Computed values

MgGeO3 ilmenite (pressurized to 2.5 GPa) was studied in GGA-PBE, where its calculated smallest direct gap equals 4.347 eV. As measured, MgGeO3 (Pbca) at ambient pressure has an optical gap of 5.68 eV (polycrystal, 295 K, diffuse reflectance). Within GGA-PBEsol, α-Fe (+2.25% [110] uniaxial strain) is found to have a volume of 11.1 Å³ per atom. Experiment gives unstrained Fe (Im-3m) a volume of 11.76 Å³/atom (298 K, diffraction). α-LiAlO2 [R-3m] (+1.5% biaxial strain in the (0001) plane, other dimensions held) was studied in MACE-MPA-0 (machine-learned potential), where its energy relative to the unstrained cell equals 5.886 meV/atom and its mean in-plane stress, positive in tension equals 7.283 GPa. GeSiO4 [P21, No. 4] (pressurized to 3 GPa) was studied in GGA-PBEsol, where its volume equals 12.8 Å³ per atom. Within GGA-PBE, the lithium calcium fluoride LiCaF3 [Cmcm, No. 63] is found to have a density of 2.610 g/cm³, a mean distance to the nearest neighbour of 2.155 Å, a lattice constant a of 3.220 Å, a lattice constant b of 10.11 Å, a lattice constant c of 8.130 Å and a mean distance from the Ca site to its 6 nearest neighbours of 2.261 Å. the tungsten molybdenum rhenium sulfide WMo2ReS8 [P-6m2, No. 187] was studied in optB88-vdW, where its density of states within about 0.4 eV of the Fermi level equals 0.275 states/eV per atom. Within GGA-PBEsol, Al2AsSb [R3m, No. 160] ((0001) plane strained biaxially by +1%) is found to have a lattice constant a of 4.230 Å, a lattice constant c of 20.46 Å, a density of 3.938 g/cm³, a mean distance to the nearest neighbour of 2.527 Å, a shortest distance from Al to its first shell of neighbours of 2.467 Å and a longest distance from Al to its first shell of neighbours of 2.664 Å. RhCu3 [Cmmm] (+0.75% biaxial strain in the (001) plane) was studied in GGA-PBEsol, where its lowest optical phonon at the zone centre (negative if imaginary) equals 86.76 cm⁻¹. Within WC, the tungsten carbide WC [P63mc, No. 186] is found to have a density of states within about 0.2 eV of the Fermi level of 0.239 states/eV per atom and a mean Fermi velocity of 3.651 10⁵ m/s. Within vdW-DF-cx, Mn2PI [P-6m2, No. 187] (remark: not the ground state) is found to have a density of states within about 0.2 eV of the Fermi level of 0.912 states/eV per atom, a mean Fermi velocity of 2.889 10⁵ m/s, a spin polarisation near the Fermi level of -32.23 % and a largest spin moment on one atom of 2.954 μB. Ge3SiO8 [C2/m] (-1.6% uniaxial strain along [100]) was studied in GGA-PBE, where its calculated smallest direct gap equals 2.443 eV. NbFeSb half-Heusler was studied in GW (G0W0@PBE), where its calculated band gap equals 0.32 eV. When it is measured, the band gap is 0.51 eV (at an unstated temperature, from high-temperature transport measurements).